Computed values

DFT-r2SCAN predicts that GaP [R-3m] (ε_biax = -0.5% in the (11-20) plane) has a calculated E_g^dir of 1.546 eV. When unstrained GaP (F-43m) is measured, the smallest direct gap is 2.74 eV (approximate).
HSE06@PBE gives γ-Si3N4 [Fd-3m] (at 15 GPa) a calculated E_g^dir of 4.959 eV. Measurements on Si3N4 (γ, spinel, Fd-3m) at ambient pressure find a band gap of 5.05 eV (direct).
GW (G0W0@PBE) predicts that Zn3SSe2 [P3m1] ([1-100] axis strained uniaxially by +1%) has a calculated E_g^dir of 2.341 eV.
PBE0 gives BCT-ZnO a calculated E_g^dir of 3.170 eV. In the lab, ZnO (wurtzite, P63mc) shows a band gap of 3.4 eV (300 K).
HSE06@PBE predicts that Sn5Ge3O8 [P4mm] (P4mm order with 50% unlike pairs) has a calculated E_g^dir of 2.133 eV.
LAK gives Al2ZrO5 [Cmcm] (ε_biax = +2% in the (001) plane) a calculated E_g^dir of 5.447 eV.
optB86b-vdW predicts that ordered Sc0.5Al0.5N [C2/m] has a calculated E_g^dir of 1.716 eV.
DFT-HSE06 gives SrTiO3 [P4mm] a calculated E_g^dir of 3.703 eV. As measured, SrTiO3 (perovskite, Pm-3m) has a smallest direct gap of 3.75 eV (ellipsometry).
HSE06@PBE gives BeO [P42/mnm] (-1% biaxial strain in the (001) plane) a calculated E_g^dir of 9.213 eV. As measured, unstrained BeO (P63mc) has a band gap of 10.5 eV.
HSE06@PBE gives NbSbO5 [Cc] a calculated E_g^dir of 3.776 eV.
HSE06@PBE predicts that Ba2LaNbS6 [C2/m] (-0.8% biaxial strain in the (001) plane) has a calculated E_g^dir of 1.867 eV.
HSE06@PBE gives pyrite-type SnO2 [Pa-3] (at p = 8 GPa) a calculated E_g^dir of 2.695 eV. Experiment gives SnO2 (rutile, P42/mnm) at ambient pressure a band gap of 3.7 eV.
DFT-PBEsol gives C3Si2 [R3m] (-1% biaxial strain in the (11-20) plane) (remark: doubtful: the gap is so narrow that the bands may be crossed or inverted) a calculated E_g^dir of 1.632 eV.
DFT-PBE gives YNiSb [F-43m] a calculated E_g^dir of 1.192 eV.
GW (G0W0@PBE) predicts that ordered In0.5Al0.5N [P3m1] has a calculated E_g^dir of 1.517 eV. Measurements on In0.5Al0.5N (alloy, wurtzite, P63mc) find an optical gap of 2.56 eV (film, sputtered on sapphire, degenerate n-type 10^20-10^21 cm-3, Burstein-Moss shifted).
DFT-HSE06 predicts that 15R-ZnS [R3m] has a calculated E_g^dir of 3.493 eV. Measurements on ZnS (β, F-43m) find a band gap of 3.6 eV (0 K).